Simulation summary

formula	space group	case	method	remark	result	measured
Cr3Si-type trimolybdenum silicide	-	-2% (110) biaxial strain	SCAN	doubtful	DOS near EF (about ±0.2 eV) 0.397 states/eV per atom	-
SnGeSi₄O₁₂	#5	-	MS2	-	calculated electronic band gap 4.03 eV	-
TaNbMo₃	#8	-	PET-MAD-S 1.6 (machine-learned potential)	-	heat of formation -0.10 eV atom⁻¹	-
Ru₂Cu₅Al₅	#146	-2% (0001) biaxial strain	DFT (PBE)	-	a 4.591 angstrom; c lattice constant 26.15 angstrom; ρ_calc 6.834 g/cm³; mean nearest-neighbour distance 2.536 angstrom; minimum distance from Ru to its nearest neighbors 2.505 angstrom; longest Ru–X distance (X = first-shell neighbor) 2.813 angstrom	-
simple cubic arsenic	-	-	r2SCAN meta-GGA	-	DOS near EF (about ±0.2 eV) 0.386 states/eV per atom	-
AuTe₂I	#51	-	WC	-	cell volume per atom 30.2 Å^3/atom	volume = 30.24 Å³/atom (diffraction)
MgZnSe₂	#26	-	DFT-LDA	-	lowest optical-branch frequency at the BZ center (negative for an imaginary mode) 47.08 cm^-1	-
CrB-type calcium monosilicide	-	-	r2SCAN meta-GGA	-	DOS near EF (about ±0.2 eV) 0.381 states/eV per atom; mean carrier speed at the Fermi energy 4.044 10⁵ m/s	-
NiAl2O4	Fd-3m	-	PET-OMat-S (machine-learned potential)	-	incompressibility 186 GPa	-
NaFeAs (sodium iron arsenide)	#129	-3% (001) biaxial strain	r2SCAN meta-GGA	doubtful	DOS near EF (about ±0.2 eV) 0.318 states/eV per atom	-
TiNbMoSi₆	#3	-1.2% (001) biaxial strain	DFT (PBEsol)	-	longest Nb–X distance (X = first-shell neighbor) 2.729 angstrom; ε⊥ (normal to the (001) plane) 0.561 %	-
CaMgRb2F6	Fm-3m	-1% uniaxial strain along [001]	PET-OMat-S (machine-learned potential)	-	E_strain 0.491 meV/atom; uniaxial stress (tension positive) -0.982 GPa	-